Calculated properties

BaCr₂O₅ [Pmmn] | AK13 | magnetic moment 0.0 μB/atom
UPSe [P4/nmm], +2.4% strain along the [001] axis, no transverse cell relaxation | DFT-r2SCAN | magnetic moment 0.8 μB/atom [lab value: unstrained UPSe (I4/mmm): saturation moment per atom 0.3433 μB (5 K, spontaneous moment from easy-axis magnetisation)]
B2 SrS | AM05 | electron effective mass 0.34 m_e
Sc4Ag2NiAl [R-3m] | DFT-PBEsol | theoretical band gap 0.0 eV
MoAs₂ [Cmc2₁], under biaxial strain of +1% in the (001) plane | DFT-r2SCAN | density of states within about 0.2 eV of the Fermi level 0.181 states/eV per atom | energy relative to the unstrained cell 3.035 meV/atom | mean in-plane stress, positive in tension 2.915 GPa
Sr₂Ca₂AsBiO [I4mm] | DFT-HSE06 | theoretical band gap 1.6 eV
SnCu₃O₄ [Amm2] | DFT-r2SCAN | density of states within about 0.4 eV of the Fermi level 0.539 states/eV per atom
ScPS₄ [P1̄] | GLLB-SC | theoretical band gap 3.2 eV
La2Cu4GeSb3 [P-4m2] | DFT-r2SCAN | density 7.692 g/cm³ | mean distance to the nearest neighbour 2.740 Å | lattice constant a 4.480 Å | lattice constant c 10.43 Å | mean distance from the Cu site to its first shell of neighbours 2.602 Å
Sr2ZrTaO6 [Fm-3m], -0.5% uniaxial strain along [110] | HSE12s | density of states within about 0.2 eV of the Fermi level 0.182 states/eV per atom
MnPtCu2 [P4/mmm], at 2.5 GPa | PBEsol+DMFT | largest lasting moment of a d shell in the paramagnet 3.805 μB | largest instantaneous moment of a d shell 3.909 μB
TbRu₂CP [Cmcm] | OFR2 | density of states within about 0.2 eV of the Fermi level 0.919 states/eV per atom | spin polarisation near the Fermi level -62.86 % | largest spin moment on one atom 5.678 μB